Simulation summary

GGA-PBE gives Cs2RbBr3 in I4/mmm a formation energy of -1.86 eV per atom.
PET-MAD-S 1.6 (machine-learned potential) predicts that Mg5S2Se2Te in I4mm has a lowest zone-center optical phonon frequency (negative if imaginary) of 54.38 cm-1.
GFN1-xTB (tight binding) gives SnSi11 in Cm a calculated band gap of 0.29 eV.
GGA-PBEsol predicts that LiAu2 in P-3m1 has a lowest zone-center optical phonon frequency (negative if imaginary) of 36.41 cm-1.
PET-OMat-S (machine-learned potential) predicts that In4NPSb2 in R3m has an atomic volume of 28.3 Å3/atom.
GGA-PBEsol predicts that ruthenium tetraboride (RuB4) in Pnnm (uniaxial [100] strain of +1.2%) has a near-Fermi-level density of states (DOS, window half-width ≈ 0.2 eV) of 0.261 states/eV per atom.
Experiment gives VSi2 (P6422) a = 4.562 Å (hexagonal) and a density of 4.71 g/cm³ (C40, calculated from X-ray cell). r²SCAN gives hexagonal vanadium disilicide an a of 4.534 angstrom, a c lattice constant of 6.322 angstrom, a density of 4.741 g/cm³, a mean nearest-neighbour (NN) spacing of 2.472 angstrom, a shortest Si nearest-neighbour distance of 2.464 angstrom and a maximum first-shell Si–neighbour separation r_max of 2.651 angstrom.
DFT-LDA predicts that ZrTa4C5 in C2/m (biaxial ε_∥ = +2.4%, (001) plane) has a calculated band gap of 0.00 eV.
Stillinger-Weber (force field) predicts that Cd6ZnS7 in I-4m2 (biaxial ε_∥ = -1%, (110) plane) has a strain-induced change in total energy of 1.800 meV/atom and an average in-plane normal stress (+ tensile, − compressive) of -1.223 GPa.
r²SCAN gives SrPbO3 in I4/mcm a hole effective mass (harmonic mean over directions) of 0.596 m_e.
MACE-MPA-0 (machine-learned potential) predicts that Li2ScYS4 in C2/m has a bulk modulus of 47 GPa.
When ZnAg (Pm-3m) is measured, the formation enthalpy is -13 kJ/mol. SevenNet-0 (machine-learned potential) predicts that B2 ZnAg has a formation energy of -0.05 eV per atom.
PBE+D3 predicts that Ag3Sn in P-6m2 (at 5 GPa) has a near-Fermi-level density of states (DOS, window half-width ≈ 0.2 eV) of 0.260 states/eV per atom and an avg. Fermi velocity v_F of 12.81 10⁵ m/s.
PET-OMAD-S (machine-learned potential) predicts that In3AlP3As in Cm has an atomic volume of 24.7 Å3/atom.
GGA-PBEsol gives SrHfZn6Ge3 in P-6 (biaxial ε_∥ = -0.8%, (0001) plane) a calculated band gap of 0.00 eV.
HSE gives a sheet of ZnWO4 (+1% biaxial strain in its plane) a calculated E_g (direct) of 5.170 eV.
MS2 gives HfVSe4 in Cmmm a near-Fermi-level density of states (DOS, window half-width ≈ 0.2 eV) of 0.360 states/eV per atom, a spin polarisation near the Fermi level of 67.60 % and a largest local spin magnetic moment μ_spin of 1.528 μB.
SevenNet-0 (machine-learned potential) predicts that α-Ta2C in P-3m1 (+1% biaxial strain in the (0001) plane) has a strain-induced change in total energy of 2.879 meV/atom and an average in-plane normal stress (+ tensile, − compressive) of 3.237 GPa.
In experiments on LiNbO3 (R3c), the smallest direct gap is 4.3 eV (single crystal, 298 K, direct transition). HSE06@PBE gives lithium niobate (LiNbO3) in C2/m a calculated E_g (direct) of 5.731 eV.
Experimentally, LiAuI4 (P21/c) has a = 7.1, b = 4.339 Å (diffraction, on the paper's own axes). PBE+D3(BJ) gives LiAuI4 in P2_1/c (biaxial ε_∥ = +1.5%, (001) plane) an a of 7.162 angstrom, a b-axis length of 4.327 angstrom, a c lattice constant of 14.18 angstrom, a density of 6.069 g/cm³, a mean nearest-neighbour (NN) spacing of 2.723 angstrom and a shortest Au nearest-neighbour distance of 2.667 angstrom.
GGA-PBEsol gives Pb2ZrGeO6 in Amm2 (biaxially strained by -3.6% in the (100) plane, cell otherwise fixed) a mean nearest-neighbour (NN) spacing of 1.989 angstrom, a shortest Pb nearest-neighbour distance of 2.471 angstrom and a maximum first-shell Pb–neighbour separation r_max of 2.649 angstrom.
GGA-PBE gives MgCdS2 in R3m (biaxially strained by +2% in the (0001) plane, cell otherwise fixed) a calculated E_g (direct) of 1.764 eV.
r²SCAN gives Bi3InSeTe5 in Cm an atomic volume of 34.5 Å3/atom.
DFT-LDA predicts that SnGeO2 in P4/nmm (+1.5% biaxial strain in the (001) plane) has a strain-induced change in total energy of 4.704 meV/atom and an average in-plane normal stress (+ tensile, − compressive) of 3.276 GPa.
HSE06@PBE predicts that Cs2Ge2Br3I3 in Pmmm (at 1 GPa) has a calculated E_g (direct) of 0.925 eV.
Measurements on TaS2 (P63/mmc) find a highest zone-centre phonon of 404 cm⁻¹ (2H, single crystal, 300 K, Raman spectroscopy). r2SCAN+D3(BJ)-ATM predicts that 2H-tantalum disulfide in P6_3/mmc (remark: without LO-TO splitting) has a highest optical phonon frequency at Γ of 406 cm-1.
vdW-DF-C09 predicts that Ti3TaIrCu5 in Amm2 (at 8 GPa) has a calculated band gap of 0.00 eV.
GGA-PBE gives TiNbCrN3 in Imm2 a near-Fermi-level density of states (DOS, window half-width ≈ 0.2 eV) of 0.503 states/eV per atom, a spin polarisation near the Fermi level of 6.33 % and a largest local spin magnetic moment μ_spin of 2.252 μB.
GGA-PBEsol gives NbSi7C8 in P3m1 (remark: doubtful: it includes the strain energy of another functional's geometry) a formation energy of -0.14 eV per atom.
PBE+D3(BJ) predicts that Ta2Mo2S5Se3 in Pm (biaxial ε_∥ = -0.5%, (001) plane) has an a of 5.644 angstrom, a b-axis length of 3.261 angstrom, a c lattice constant of 12.27 angstrom, a density of 6.995 g/cm³, a mean nearest-neighbour (NN) spacing of 2.452 angstrom and a shortest Mo nearest-neighbour distance of 2.414 angstrom.
GGA-PBEsol predicts that Ru2CoPtAl4 in Cmmm has an atomic volume of 13.0 Å3/atom.
GGA-PBEsol predicts that ZrSi5C6 in P3m1 (remark: without LO-TO splitting) has a highest optical phonon frequency at Γ of 894 cm-1.